When ZnAu₂Al (#194) is calculated with DFT-PBEsol, the cell volume per atom is 17 A^3/atom.
When Bi₄Se₂S (#166) (1.5 GPa) is calculated with HSE06+D3(BJ), the cell volume per atom is 27 A^3/atom.
When GeTe₂ (#14) (1.5 GPa) is calculated with r2SCAN+D3(BJ), the cell volume per atom is 31 A^3/atom.
When HgBe₃S₂Se₂ (#35) is calculated with DFT-r2SCAN, the cell volume per atom is 18 A^3/atom.
We ran DFT-r2SCAN on SnPtTe₄ (#74) and found that its cell volume per atom is 32 A^3/atom.
When NaCuS (#194) is calculated with PET-OMAD-S (machine-learned potential), the cell volume per atom is 18 A^3/atom.
When In₃Al₂P₃Sb₂ (#44) is calculated with DFT-r2SCAN, the cell volume per atom is 27 A^3/atom.
We ran PET-OMat-S (machine-learned potential) on CaHg₂ (#74) and found that its cell volume per atom is 27 A^3/atom.
When LaGa₃ (#59) is calculated with SOGGA, the cell volume per atom is 21 A^3/atom.
We ran HISS on Y₃Sb₂S (#164) and found that its cell volume per atom is 27 A^3/atom.
When Co₃Ni (#221) (6 GPa) is calculated with PET-OMat-S (machine-learned potential), the cell volume per atom is 10 A^3/atom.
When KLaS2 (R-3m) (+1.5% uniaxial strain along [1-100]) is calculated with DFT-r2SCAN, the cell volume per atom is 29 A^3/atom. When unstrained KLaS2 (R-3m) is measured, the volume is 28.79 Å³/atom (300 K, diffraction).
We ran DFT-r2SCAN on Ti₂NbB₂ (#127) and found that its cell volume per atom is 12 A^3/atom.
We ran DFT-HSE06 on Ti₂NbNi (#123) and found that its cell volume per atom is 15 A^3/atom.
We ran optB88-vdW on TeSe₂ (#5) (2 GPa) and found that its cell volume per atom is 27 A^3/atom.
We ran DFT (LDA) on ZrSnO₄ (#65) and found that its cell volume per atom is 12 A^3/atom.